## K2S2O7 (space group C2/c)
r²SCAN results
density: 2.58 g/cm³
energy above competing phases: -61 meV/atom
cohesive energy: 4.31 eV/atom
observed: density 2.512 g/cm³ (monoclinic)

## Sc$_3$Ni$_8$Si$_4$ (space group Fm$\bar{3}$m)
r²SCAN results
volume: 12.6 Å³ per atom

## AgBeAlTe3 (space group Cc)
r2SCAN+rVV10 results
magnetic moment: 0.00 μB per atom

## wurtzite MgTe (space group P63mc)
HSE06 results
calculated band gap: 3.38 eV
observed: band gap 3.49 eV (β, wurtzite, direct)

## TaVO$_5$ (space group Pnma)
r²SCAN results
electron self-trapping energy: 0.19 eV
depth of the self-trapped electron's level: 1.07 eV

## MgAl$_3$C$_2$N (space group P6$_3$/mmc)
r2SCAN+rVV10 results
shear modulus: 105 GPa
Young's modulus: 258 GPa

## Ba$_4$Ga$_8$Ge$_{15}$ (space group I$\bar{4}$2m)
HSE06 results
calculated band gap: 0.71 eV

## HfSi$_2$P$_4$ (space group R3m)
r²SCAN results
density: 4.05 g/cm³
energy above competing phases: 106 meV/atom
cohesive energy: 4.61 eV/atom

## NiSn$_2$ (space group Fm$\bar{3}$m)
r²SCAN results
formation energy: -0.13 eV per atom

## CrGeTe$_2$ (space group P4/mmm)
r2SCAN+rVV10 results
volume: 24.5 Å³ per atom

## YThBeAl2Si3 (space group P3m1)
LDA results
bulk modulus: 102 GPa

## Hg2SiTe4 (space group I-4)
r2SCAN+rVV10 results
density: 6.96 g/cm³
energy above competing phases: -20 meV/atom
cohesive energy: 2.48 eV/atom

## NaNb2O4 (space group Pnnm)
r²SCAN results
volume: 12.7 Å³ per atom

## Ti$_5$C$_4$Bi (space group P6$_3$/mmc)
r²SCAN results
mean surface energy of the equilibrium shape: 0.65 J/m²
share of the equilibrium shape on its main form of face: 77 %
flatness of the equilibrium shape: 6.63
elongation of the equilibrium shape: 1
sphericity of the equilibrium shape: 0.54
formation energy of a 5 nm particle: -0.704 eV per atom

## TiNi$_2$Pt (space group P4/mmm)
r²SCAN results
density: 11.79 g/cm³
energy above competing phases: -15 meV/atom
cohesive energy: 5.58 eV/atom
states at Fermi level: 0.18 per eV per atom

## Ca$_2$SiSe$_4$ (space group Pnma)
r²SCAN results
density: 3.54 g/cm³
energy above competing phases: 1 meV/atom
cohesive energy: 4.26 eV/atom

## CsVTeO$_6$ (space group Ima2)
r²SCAN results
density: 5.28 g/cm³
energy above competing phases: -31 meV/atom
cohesive energy: 4.63 eV/atom

## LiZr$_2$N$_3$ (space group P3$_1$12), (2$\bar{1}$$\bar{1}$3)-oriented surface
r²SCAN results
surface energy: 1.42 J/m²

## Cu$_2$SiO$_3$ (space group C2/c)
r²SCAN results
calculated band gap: 1.86 eV

## KScZr$_2$O$_2$N$_2$ (space group R$\bar{3}$m), (0001)-oriented surface
r²SCAN results
work function: 2.80 eV

## thorium disilicide (ThSi$_2$) (space group P6/mmm)
r2SCAN+rVV10 results
volume: 20.3 Å³ per atom
observed: volume 19.35 Å³/atom (diffraction)

## LiGdSi$_2$N$_4$ (space group I$\bar{4}$)
a calculation of Ce³⁺'s light (r2SCAN+U ΔSCF and a learned potential's force constants) results
width of each of Ce³⁺'s two emission bands at 300 K: 161 meV

## Rb$_5$Ti$_4$O$_6$F$_9$ (space group P6$_3$/mmc)
HSE06 results
calculated least direct gap: 4.55 eV
calculated band gap with spin-orbit coupling: 4.54 eV
density: 4.19 g/cm³
energy above competing phases: 22 meV/atom

## SrSi$_4$O$_9$ (space group P321)
HSE06 results
calculated band gap: 6.62 eV